Computed values

HSE06 predicts that orthorhombic RuNiPt4 (space group Amm2, #38) has a calculated band gap of 0.00 eV.

r2SCAN gives delafossite CuGaO2 a mean electron mass of 0.49 electron masses.

r2SCAN predicts that Y2Ni2Cu2ZnCd (space group Pm) (1 + 1 superlattice) has a mean distance from Zn to its 6 nearest neighbours of 2.477 Å and a mean distance from Cd to its 6 nearest neighbours of 2.609 Å.

PBEsol+SOC gives Li2MnBr2Cl2 (space group Cmmm) (1 + 1 superlattice) a largest spin moment on one atom of 4.410 μB and a largest orbital moment on one atom, in size of 0.001 μB.

HISS predicts that rhombohedral TiNi4 (space group R-3m, #166) has a net moment of 0.62 μB per atom.

r2SCAN gives tetragonal CaCdGa3 (space group I-4m2, #119) an energy of formation of -0.38 eV per atom.

PBEsol gives tetragonal MnVRh2 (space group P4/mmm, #123) (3 + 3 superlattice) (remark: not the ground state; doubtful) a net moment of 0.77 μB per atom.

MACE-MPA-0 (machine-learned potential) predicts that rhombohedral NbWB4 (space group R3m, #160) (1 + 1 superlattice) has a shear modulus (Hill average) of 217.7 GPa, a Young's modulus (Hill average) of 527.7 GPa, a highest zone-centre vibration of the computed cell of 870.0 cm⁻¹, a Poisson's ratio (Hill average) of 0.212, a longitudinal speed of sound in a polycrystal of 8.049 km/s and a transverse speed of sound in a polycrystal of 4.865 km/s.

PBEsol+DMFT gives orthorhombic Pt2Pd2Ni2AlGa (space group Pmmm, #47) (1 + 1 superlattice) a largest lasting moment of a d shell in the paramagnet of 0.420 μB, a largest instantaneous moment of a d shell of 1.038 μB and a mass enhancement of the quasiparticles of 2.017.

PET-MAD-S 1.6 (machine-learned potential) gives BaCa2Zn2CdIn (space group R3m) (1 + 1 superlattice) a shear modulus (Hill average) of 15.98 GPa, a Young's modulus (Hill average) of 40.81 GPa, a highest zone-centre vibration of the computed cell of 176.7 cm⁻¹, a Poisson's ratio (Hill average) of 0.277, a longitudinal speed of sound in a polycrystal of 3.376 km/s and a transverse speed of sound in a polycrystal of 1.875 km/s.

PBEsol+DMFT gives tetragonal ZrNbFe (space group P4/mmm, #123) (1 + 1 superlattice) a largest lasting moment of a d shell in the paramagnet of 0.744 μB, a largest instantaneous moment of a d shell of 1.892 μB and a mass enhancement of the quasiparticles of 1.669.

PET-OMat-S (machine-learned potential) gives Fe2CoAl2Ga2 (space group Cmm2) (2 + 2 superlattice) a bulk modulus of 147 GPa.

PBEsol gives L12 TmAl3 a calculated band gap of 0.00 eV.

PET-MAD-S 1.6 (machine-learned potential) gives LaYIr2As2 (space group Pmm2) (2 + 2 superlattice) a bulk modulus of 127 GPa.

LDA (VWN) gives Sc2Ru3Co (space group R-3m) a net moment of 0.07 μB per atom.

LDA gives hexagonal Fe6RuIr (space group P-6m2, #187) (1 + 1 superlattice) a density of states within about 0.4 eV of the Fermi level of 1.207 states/eV per atom.

r2SCAN gives tetragonal Sc2Te3 (space group I4_1md, #109) (remark: doubtful) a hole mass (harmonic mean over directions) of 1.502 m_e.

PBEsol gives tetragonal MgP2 (space group I4_122, #98) an elastic constant C33 of 101.8 GPa, an elastic constant C44 of 28.76 GPa, a highest zone-centre vibration of the computed cell of 425.2 cm⁻¹ and a Poisson's ratio (Hill average) of 0.312.

HSE06 gives monoclinic K2AlRhSeS3 (space group Cm, #8) (2 + 2 superlattice) an energy of formation of -1.11 eV per atom.

rev-vdW-DF2 gives monoclinic GeSe2 (space group P2_1/c, #14) a calculated band gap of 0.84 eV. In the lab, GeSe2 (amorphous) shows an optical gap of 2.2 eV (optical absorption).

HLE17 predicts that monoclinic HfZrO4 (space group P2_1, #4) (2 + 2 superlattice) (remark: doubtful) has a hole mass (harmonic mean over directions) of 2.815 m_e.

rVV10 gives monoclinic Sn2Ge2SSe3 (space group Pm, #6) (2 + 2 superlattice) a calculated band gap of 0.55 eV.

r2SCAN gives BaGe2 (space group P-3m1) a volume of 27.9 Å³ per atom. As measured, BaGe2 (I41/amd) has a volume of 27.93 Å³/atom (diffraction).

r2SCAN predicts that tetragonal CrMoB (space group P4/mbm, #127) (1 + 1 superlattice) has a volume of 10.7 Å³ per atom.